Calculated properties

crystal, symmetry, system, functional, remark, result, measured
LiNbPt2, "P4/mmm, tetragonal", -, DFT (LDA), doubtful: it includes the strain energy of another functional's geometry, energy of formation -0.6 eV per atom, -
KLiSn4Br10, "I422, tetragonal", -, DFT-PBEsol, -, hole mass (harmonic mean over directions) 1.459 m_e, -
C4H12Br4CuN2, "C2/c, monoclinic", at 9 gigapascals, HSE06+D3, -, lattice constant a 9.649 Å; lattice constant b 6.306 Å; lattice constant c 15.07 Å; density 3.668 g/cm³; mean distance to the nearest neighbour 1.337 Å; shortest distance from N to its first shell of neighbours 1.029 Å, -
ScRuCuSn, "F-43m, cubic", cell parameters taken from ScCoCuSn, HSE12s, -, density of states within about 0.2 eV of the Fermi level 0.492 states/eV per atom; mean Fermi velocity 6.059 10⁵ m/s, -
Bi7O5F11, "C2, monoclinic", -, DFT-r2SCAN, -, mean electron mass 0.98 electron masses, -
Zn4AlGaO7, "P6_3/mmc, hexagonal", -, MACE-MPA-0+D3(BJ) (machine-learned potential), -, volume 11 Å³ per atom, -
NaZnP, "P-6m2, hexagonal", -, DFT-r2SCAN, -, energy of formation -0.5 eV per atom, -
V3Sb, "Cmcm, orthorhombic", -, HISS+SOC, -, volume 15 Å³ per atom, V3Sb (Pm-3n): volume 15.07 Å³/atom (diffraction)
In4Ga2Te3Se3, "P3m1, trigonal", at 2 gigapascals, MN12-SX, -, theoretical band gap 0.8 eV, -
scheelite-type LuVO4, "I4_1/a, tetragonal", -, DFT-r2SCAN, -, theoretical smallest direct gap 2.902 eV, LuVO4 (I41/amd): band gap 3.8 eV (single crystal)
Pt2Cu3Al5, "P4/mmm, tetragonal", uniaxial strain ε = +1.2% along [110], EAM (force field), doubtful: it relaxed to a cell whose proportions differ from the given one's by over 8%, volume 15 Å³ per atom, -
ordered PbS0.5Se0.5, "P4/mmm, tetragonal", -, HSEsol, -, theoretical smallest direct gap 0.673 eV, "PbS0.5Se0.5 (alloy, Fm-3m): band gap 0.33 eV (300 K)"
FeCo8, I4/mmm, -0.8% uniaxial strain along [100], PBEsol+DMFT, -, largest lasting moment of a d shell in the paramagnet 1.658 μB; largest instantaneous moment of a d shell 2.327 μB; mass enhancement of the quasiparticles 2.270, -
ordered Mg0.5Cd0.5S, "P3m1, trigonal", +1% biaxial strain parallel to (10-10), DFT-r2SCAN, -, mean electron mass 0.22 electron masses, -
AuGe4, "Ccce, orthorhombic", +2.4% biaxial strain parallel to (010), DFT-PBEsol, -, "density of states within about 0.2 eV of the Fermi level 0.360 states/eV per atom; energy relative to the unstrained cell 5.650 meV/atom; mean in-plane stress, positive in tension 1.700 GPa", -
Zn2In2S2Se3, "P-3m1, trigonal", -, SCAN+rVV10, -, mean electron mass 0.13 electron masses, -
Co3Ni7, "Amm2, orthorhombic", -, DFT-PBEsol, -, volume 10 Å³ per atom, -
CaFePdGe2, "I-4m2, tetragonal", -, DFT-r2SCAN, not the ground state, volume 18 Å³ per atom, -
PtNO2F6, "Cmmm, orthorhombic", at 6 gigapascals, r2SCAN+D3(BJ), -, reflectance at 589 nm 14.46 %; refractive index at 589 nm 2.121; extinction coefficient at 589 nm 0.422; refractive index at 193 nm 2.238; extinction coefficient at 193 nm 0.745, -
Sr2MgH6, "P-3m1, trigonal", uniaxial strain ε = -1% along [11-20], vdW-DF-cx, doubtful, mean electron mass 0.40 electron masses, -
ordered InAs0.2Sb0.8, "R-3m, rhombohedral", at 6 gigapascals, rSCAN, -, density of states within about 0.2 eV of the Fermi level 0.549 states/eV per atom, -
Hg2Cd3S4Te, "R3m, rhombohedral", +1.5% biaxial strain parallel to (10-10), DFT-PBEsol, -, "energy relative to the unstrained cell 2.292 meV/atom; mean in-plane stress, positive in tension 1.059 GPa", -
Cs2HfF4I2, I4/mmm, -, DFT-PBEsol, -, lowest optical phonon at the zone centre (negative if imaginary) -29.39 cm⁻¹, -
RbPbGeO3F, "P-6m2, hexagonal", cell parameters taken from CsPbGeO3F, DFT-HSE06, -, mean distance to the nearest neighbour 2.086 Å; mean distance from the Rb site to its 6 nearest neighbours 3.006 Å, -